First-principles data

r²SCAN+rVV10 predicts that HfSnSe3Te in P3m1 has a volume of 27.2 A^3/atom. rev-vdW-DF2 predicts that Ag4SnBi in F-43m has a volume of 21.1 A^3/atom. BLYP gives alpha-PbO2-type tin dioxide in Pbcn a volume of 12.8 A^3/atom. In the lab, SnO2 (P42/mnm) shows a volume of 11.92 Å³/atom (diffraction). r2SCAN meta-GGA predicts that InGa2AlP3N in Pmm2 has a volume of 18.6 A^3/atom. HSE06 hybrid DFT predicts that IrNiCu in I4mm (at 2.5 GPa) has a volume of 12.2 A^3/atom. r2SCAN meta-GGA predicts that Ag3Si2 in R-3m has a volume of 16.4 A^3/atom. HSE06 hybrid DFT predicts that SrCuAgGeS3Se in P1 (at 2 GPa) (remark: doubtful: this method may have relaxed the cell to another structure than the given one) has a volume of 21.6 A^3/atom. SevenNet-l3i5 (machine-learned potential) gives PdAuSn4 in P4/mmm a volume of 24.9 A^3/atom. HSE12s predicts that In2Ga3AsBi4 in R3m has a volume of 32.6 A^3/atom. r2SCAN meta-GGA gives RbK3Na2As2 in P3m1 (-1% uniaxial strain along [11-20]) a volume of 33.1 A^3/atom. r2SCAN meta-GGA predicts that Cu3InSnSe2 in R-3m has a volume of 19.3 A^3/atom. HSE06 hybrid DFT gives Li2Nb2Se3S in P3m1 (+3% uniaxial strain along [11-20]) a volume of 17.6 A^3/atom. DFT (PBEsol) gives YHf2N3 in P-3m1 (+1% uniaxial strain along [0001]) a volume of 12.3 A^3/atom. MS2 predicts that MoPtAl2 in P4/mmm has a volume of 14.5 A^3/atom. r2SCAN meta-GGA gives AuZn in Pmma a volume of 15.6 A^3/atom. In experiments on AuZn (Pm-3m), the volume is 15.58 Å³/atom (diffraction). HISS predicts that La2TiNbGe2 in P-4m2 (-1% biaxial strain in the (001) plane) has a volume of 23.8 A^3/atom. HSEsol gives TlLiCu2Br4 in I222 a volume of 27.1 A^3/atom. PET-OMat-S (machine-learned potential) predicts that HgSnAsSb in R3m has a volume of 33.2 A^3/atom. PET-OMat-S (machine-learned potential) predicts that SrHfNiAs2 in I-4m2 has a volume of 21.9 A^3/atom. HISS gives Ti2Te in P63/mmc a volume of 19.5 A^3/atom. DFT (PBEsol) gives strontium telluride in F-43m a volume of 49.9 A^3/atom. rev-vdW-DF2 predicts that Y4AsP2Se in P2/m has a volume of 23.3 A^3/atom. r2SCAN meta-GGA gives Sn3SiGe4 in Cm (+1.5% uniaxial strain along [001]) a volume of 27.2 A^3/atom. r2SCAN meta-GGA predicts that Mg2Ru2P in P4/mbm has a volume of 15.6 A^3/atom. r2SCAN meta-GGA predicts that antifluorite dicalcium germanide has a volume of 30.7 A^3/atom. In experiments on Ca2Ge (P63mc), the volume is 31.39 Å³/atom (diffraction). HSE06 hybrid DFT gives InGa3N3As in Cm (+1% biaxial strain in the (010) plane) a volume of 14.9 A^3/atom. rVV10 predicts that fluorite-type CoSi2 in Fm-3m (-2% uniaxial strain along [111]) has a volume of 12.9 A^3/atom. Measurements on unstrained CoSi2 (Fm-3m) find a volume of 12.87 Å³/atom (diffraction). DFT (PBEsol) predicts that Ba2AuIn3 in Cm has a volume of 29.6 A^3/atom. HSE06 hybrid DFT predicts that Ag2ZnPbTe4 in I-42m (at 3 GPa) has a volume of 31.1 A^3/atom. PET-OMAD-S+D3(BJ) (machine-learned potential) gives InO in I4/mmm a volume of 17.9 A^3/atom. PET-OMAD-S+D3(BJ) (machine-learned potential) predicts that SrLiN in I4mm has a volume of 14.8 A^3/atom. HSE06 hybrid DFT predicts that AgCoS2 in C2/m has a volume of 17.3 A^3/atom.